Simulation summary

[r²SCAN] Mg2Hf2Ti in I4/mmm (remark: without LO-TO splitting): highest optical phonon frequency at Γ = 245 1/cm
[r²SCAN] Ba in Im-3m: volume per atom = 65.1 Å³ per atom [lab value: volume = 62.50 Å³/atom (5 K, diffraction)]